DFT results

## RhZrHf₂ (P4/mmm)
SevenNet-0 (machine-learned potential) results
remark: without LO-TO splitting
highest phonon wavenumber at q = 0 (without LO–TO splitting): 98 cm^-1

## scheelite-type BaWO4 (I41/a), +3.6% shear strain between [110] and [001]
HSE06 results
remark: without LO-TO splitting
highest phonon wavenumber at q = 0 (without LO–TO splitting): 960 cm^-1
experiment: unstrained BaWO4 (scheelite, I41/a): highest zone-centre phonon 926 cm⁻¹ (single crystal, 300 K, Raman scattering)

## RuMoNbTi (F4̄3m)
SevenNet-l3i5 (machine-learned potential) results
remark: without LO-TO splitting
highest phonon wavenumber at q = 0 (without LO–TO splitting): 212 cm^-1

## KAg2PO4 (I-42m)
PBEsol results
remark: without LO-TO splitting
highest phonon wavenumber at q = 0 (without LO–TO splitting): 948 cm^-1

## OsSbS (P2₁/c)
PBEsol results
remark: without LO-TO splitting
highest phonon wavenumber at q = 0 (without LO–TO splitting): 444 cm^-1

## K2HfBr6 (C2/m), on the lattice of Tl2HfBr6
PBEsol results
remark: without LO-TO splitting
highest phonon wavenumber at q = 0 (without LO–TO splitting): 202 cm^-1

## chlorine (Cl) (P2₁/c), under 3 GPa pressure
HSE06+D3 results
remark: without LO-TO splitting
highest phonon wavenumber at q = 0 (without LO–TO splitting): 544 cm^-1
experiment: Cl (Cmce) at ambient pressure: highest zone-centre phonon 539 cm⁻¹ (Raman spectroscopy)

## AgAuCa₂ (P4/mmm)
MACE-MPA-0 (machine-learned potential) results
remark: without LO-TO splitting
highest phonon wavenumber at q = 0 (without LO–TO splitting): 165 cm^-1

## ordered Rb₀.₇₅Li₀.₂₅I₂ (Cm)
PBEsol results
remark: without LO-TO splitting
highest phonon wavenumber at q = 0 (without LO–TO splitting): 252 cm^-1

## Au₂CaSe₂ (P3̄m1)
PBEsol results
remark: without LO-TO splitting
highest phonon wavenumber at q = 0 (without LO–TO splitting): 176 cm^-1

## AlCaNaH₆ (F4̄3m)
PBEsol results
remark: without LO-TO splitting
highest phonon wavenumber at q = 0 (without LO–TO splitting): 1535 cm^-1

## Al₃Ga₄P₇ (R3m)
PET-OMAD-S (machine-learned potential) results
remark: without LO-TO splitting
highest phonon wavenumber at q = 0 (without LO–TO splitting): 453 cm^-1

## Ge2SeTe (R3m)
LDA results
remark: without LO-TO splitting
highest phonon wavenumber at q = 0 (without LO–TO splitting): 213 cm^-1

## In₂Sr₂O₅ (C2/m)
PET-OMat-S (machine-learned potential) results
remark: without LO-TO splitting
highest phonon wavenumber at q = 0 (without LO–TO splitting): 541 cm^-1

## GaHgSTe (P3̄m1)
rVV10 results
remark: without LO-TO splitting
highest phonon wavenumber at q = 0 (without LO–TO splitting): 330 cm^-1

## ordered Cd₀.₄Zn₀.₆S₀.₄Se₀.₆ (R3m), -2% (112̄0) biaxial strain
HSE06 results
remark: without LO-TO splitting
highest phonon wavenumber at q = 0 (without LO–TO splitting): 333 cm^-1